Simulation summary

| Compound | Space group | System | Method | Remark | Result | measured |
|---|---|---|---|---|---|---|
| ZrTeF2 | Pmmn, #59 | - | DFT-r2SCAN | - | enthalpy of formation -2.72 eV/atom | - |
| Cu2HfSSe2 | C2/m | - | DFT-HSE06 | - | strong-absorption edge at α = 10 × 10⁴ cm⁻¹ 2.375 eV; reflectivity R(λ = 589 nm) 30.36 %; real part of the complex refractive index at 589 nm 3.434; extinction coefficient κ (λ = 589 nm) 0.253; real part of the complex refractive index at 193 nm 2.392; extinction coefficient κ (λ = 193 nm) 1.642 | - |
| Pt7Cu | Fm-3m, #225 | - | DFT (LDA) | - | near-Fermi-level density of states (DOS, window half-width ≈ 0.2 eV) 1.217 states/eV per atom | - |
| Zn3Al2Se6 | R3 | - | MACE-MPA-0 (machine-learned potential) | - | enthalpy of formation -0.78 eV/atom | - |
| delafossite ScCuO2 | R-3m, #166 | under biaxial strain of +1.5% in the (0001) plane | QSGW | - | calculated Eg 4.88 eV | unstrained ScCuO2 (3-layer polytype, R-3m): optical gap = 3.88 eV (powder, UV-vis absorption spectra) |
| PtPdLiGa | P4mm, #99 | - | DFT-r2SCAN | doubtful: the cell is unstable against strain in DFT | elastic constant C11 121.0 GPa; elastic constant C12 164.1 GPa; elastic constant C13 101.7 GPa; elastic constant C33 210.3 GPa; elastic constant C44 63.78 GPa | - |
| CsHP2MoO9 | P21/c, #14 | - | PET-OMat-S (machine-learned potential) | - | average volume per atom 16.6 A^3/atom | volume = 15.16 Å³/atom (diffraction) |
| HgInGa4Se8 | P-42m, #111 | under biaxial strain of -0.5% in the (001) plane | DFT-r2SCAN | - | average volume per atom 26.6 A^3/atom | - |
| Y2BiTe | Imma, #74 | - | TM | - | near-Fermi-level density of states (DOS, window half-width ≈ 0.4 eV) 0.416 states/eV per atom | - |
| CsTmS2 | R-3m, #166 | under biaxial strain of +1% in the (0001) plane | DFT-r2SCAN | - | calculated Eg 0.17 eV | - |
| RbMg4Sb3 | P4/mmm, #123 | - | DFT-PBEsol | - | orientationally averaged effective hole mass (harmonic average) 0.522 m0; isotropic shear modulus μ (Hill approximation) 12.45 GPa; Young's modulus (Voigt–Reuss–Hill average) 31.67 GPa; elastic constant C11 61.29 GPa; elastic constant C12 9.68 GPa | - |
| TaIr3 | R-3m, #166 | - | MACE-MPA-0 (machine-learned potential) | - | enthalpy of formation -0.64 eV/atom | - |
| Al2PAs | Pmn21 | +2.4% uniaxial strain along [010] | DFT-PBEsol | - | calculated direct band gap 1.569 eV | - |
| Fe3Sn | P63/mmc, #194 | - | DFT-r2SCAN | - | net spin moment 1.89 Bohr magnetons per atom | saturation moment per atom = 1.7 μB (single crystal, 2 K, SQUID magnetometry) |
| TiZr2N | Immm, #71 | - | MACE-MPA-0 (machine-learned potential) | - | lowest optical-branch frequency at the BZ center (negative for an imaginary mode) 143.1 cm^-1 | - |
| LaYAl2O6 | Imm2, #44 | P = 6 GPa | rev-vdW-DF2 | doubtful | orientationally averaged effective hole mass (harmonic average) 1.034 m0 | - |
| C10H12N2O8S2 | P-1, #2 | under biaxial strain of -2% in the (001) plane | HSE06+D3 | - | calculated direct band gap 5.179 eV | - |
| AuSi4As2 | C2/m | on the lattice of AuSi4P2 | HSE03+SOC | - | near-Fermi-level density of states (DOS, window half-width ≈ 0.2 eV) 0.239 states/eV per atom | - |
| NaAu5Zn | I-4m2, #119 | - | BLYP | doubtful: the k-mesh, or the interpolation on it, may be too coarse | near-Fermi-level density of states (DOS, window half-width ≈ 0.2 eV) 0.259 states/eV per atom | - |
| RuCo6Ni2 | Immm, #71 | - | PBEsol+DMFT | - | long-time d-shell moment in the paramagnet (maximum over sites) 0.924 Bohr magnetons; largest equal-time local magnetic moment of any d shell 1.669 Bohr magnetons; m*/m_band 2.240 | - |
| La6TiNbBi10 | P-31m | +1% biaxial strain in the (0001) plane, other dimensions held | DFT-r2SCAN | - | near-Fermi-level density of states (DOS, window half-width ≈ 0.4 eV) 0.527 states/eV per atom | - |
| YTaGe | P4/nmm, #129 | - | MACE-MPA-0 (machine-learned potential) | - | average volume per atom 21.6 A^3/atom | - |
| CH4N2Se | P4/nmm | - | SevenNet-0+D3(BJ) (machine-learned potential) | doubtful: it relaxed to a cell whose proportions differ from the given one's by over 8% | isotropic shear modulus μ (Hill approximation) 9.87 GPa; Young's modulus (Voigt–Reuss–Hill average) 25.91 GPa; elastic constant C11 34.60 GPa; elastic constant C12 7.99 GPa; elastic constant C13 20.81 GPa; elastic constant C33 53.35 GPa | - |
| Rb2Na3Br5 | C2/m, #12 | - | DFT (LDA) | - | calculated direct band gap 3.618 eV | - |
| LiMoPO | Pmma | -1.2% biaxial strain in the (100) plane | OFR2 | - | average volume per atom 13.9 A^3/atom | - |
| Cr6C5 | C2/m, #12 | - | DFT-HSE06 | - | near-Fermi-level density of states (DOS, window half-width ≈ 0.4 eV) 0.562 states/eV per atom | - |
| Ni8PdAu3 | P-6m2, #187 | - | optPBE-vdW | - | enthalpy of formation 0.19 eV/atom | - |
| In4N2PSb | Amm2, #38 | - | DFT-PBEsol | - | average volume per atom 21.8 A^3/atom | - |
| L12 Ti3Au | - | - | WC | - | near-Fermi-level density of states (DOS, window half-width ≈ 0.2 eV) 1.638 states/eV per atom; mean Fermi speed 1.833 10⁵ m/s | - |
| WC-type ruthenium monoboride | - | - | DFT-r2SCAN | - | average volume per atom 10.1 A^3/atom | - |
| NiAl2 | Fm-3m, #225 | using the PdAl2 cell parameters | PET-OMat-S (machine-learned potential) | - | B0 60 GPa | - |
| MgCdSSe | R3m, #160 | uniaxial [0001] strain of +1.5%, laterally clamped | DFT (LDA) | - | calculated direct band gap 1.056 eV | - |